NbCoNiAl intermetallic (F-43m), uniaxial strain ∥ [111]: +1% / SevenNet-l3i5 (machine-learned potential) / energy relative to the unstrained cell: -0.922 meV/atom / uniaxial stress, positive in tension: -0.269 GPa
RbSbO2 (C2/c) / DFT (r2SCAN) / volume: 21.0 Å³ per atom
As2PSc6Se3 (C2/m), uniaxial strain ∥ [100]: -1.2% / HSE03 / density of states within about 0.4 eV of the Fermi level: 0.342 states/eV per atom / energy relative to the unstrained cell: 1.420 meV/atom / uniaxial stress, positive in tension: -1.888 GPa
ordered GaP0.8Sb0.2 (R3m), under 6 GPa / HISS+SOC / calculated smallest direct gap: 0.798 eV
GaIn5P4Sb2 (C222) / DFT (r2SCAN) / volume: 27.6 Å³ per atom
ordered Cd0.25Zn0.75Se (Amm2) / GW (G0W0@r²SCAN) / calculated band gap: 2.32 eV; vs measured: Cd0.25Zn0.75Se (alloy, F-43m): band gap 2.46 eV (film, 15 K, photoluminescence)
Ta3WCo2 intermetallic (Fmm2), +1.5% equibiaxial strain in (001) / EAM (force field) / volume: 15.6 Å³ per atom
ordered AlP0.8Sb0.2 (I-4) / DFT (LDA) (remark: doubtful) / electron effective mass: 0.32 electron masses
lead tantalum oxide (Pb4Ta2O9) (P63/m) / hybrid DFT (HSE06) / calculated smallest direct gap: 3.860 eV
D03 Fe3Ga (Fm-3m) / SevenNet-l3i5 (machine-learned potential) (remark: without LO-TO splitting) / highest zone-center phonon: 238 cm⁻¹
As2B4PSb (R3m), +0.5% equibiaxial strain in (11-20) / r²SCANh / calculated smallest direct gap: 2.391 eV / energy relative to the unstrained cell: 0.786 meV/atom / mean in-plane stress, positive in tension: 1.764 GPa
Ge2Si2VW (Cm) / DFT (PBEsol) / formation energy: -0.30 eV per atom
IrPt2Sn intermetallic (P4/mmm) / DFT (r2SCAN) / formation energy: -0.23 eV per atom
As2BiGa4P (Amm2) / DFT (r2SCAN) (remark: without LO-TO splitting) / highest zone-center phonon: 326 cm⁻¹
CsRbCa2Bi2 intermetallic (P4mm) / DFT (PBEsol) / elastic constant C33: 26.39 GPa / elastic constant C44: 5.93 GPa / Poisson's ratio (Hill average): 0.278 / longitudinal speed of sound in a polycrystal: 2.506 km/s / transverse speed of sound in a polycrystal: 1.389 km/s / elastic Debye temperature: 131.8 K
TaHfWMo intermetallic (P4mm) / DFT (PBEsol) / phonon-limited resistivity at 300 K: 13.5 μΩ cm